Computed values

At the r²SCAN level, LuAuTe2 (R-3m) shows a calculated least direct gap of 1.58 eV and a calculated band gap with spin-orbit coupling of 0.66 eV.
According to HSE, ordered Ge0.25Si0.75O2 (No. 154) has a calculated least direct gap of 7.03 eV.
At the r²SCAN level, BaAlO2(O2) (No. 2) shows a calculated least direct gap of 0.65 eV.
At the r2SCAN+rVV10 level, CuGa2RhS5 (No. 8) shows a calculated least direct gap of 1.03 eV.
According to r2SCAN+U, YCoMnO5 (No. 15) has a calculated least direct gap of 2.48 eV.
According to HSE, CaSiO3 (calcium metasilicate) (No. 11) has a calculated least direct gap of 6.59 eV.
According to HSE, CaCuSF (No. 129) has a calculated least direct gap of 2.90 eV.
According to HSE, Cr2S3 (chromium sesquisulfide) (No. 167) has a calculated least direct gap of 1.59 eV. Experiment gives Cr2S3 (R-3) a band gap of 0.98 eV (powder, UV-Vis absorption).
According to HSE, RaRuO4 (No. 141) has a calculated least direct gap of 2.36 eV.
According to r2SCAN+rVV10, In4As2S3 (P1) (no spin) has a calculated least direct gap of 0.46 eV.
At the r²SCAN level, TiWO4 (No. 11) shows a calculated least direct gap of 1.21 eV.
According to r2SCAN+rVV10, TeSe2 (No. 164) has a calculated least direct gap of 0.15 eV.
According to HSE, Al2O3 (aluminum oxide) (No. 33) has a calculated least direct gap of 7.00 eV. Measurements on Al2O3 (sapphire, R-3c) find a band gap of 9.0 eV.
According to r2SCANh, tetragonal PTO (No. 99) has a calculated least direct gap of 4.00 eV, a calculated band gap with spin-orbit coupling of 2.88 eV, a density of 7.64 g/cm³ and an energy above competing phases of -22 meV/atom. Measurements on PbTiO3 (P4mm) find a density of 7.9 g/cm³ (single crystal).
At the r²SCAN level, Ag2HfSiO5 (No. 19) shows a calculated least direct gap of 1.85 eV.
At the r²SCAN level, LiGdHfO4 (No. 57) shows a calculated least direct gap of 4.59 eV.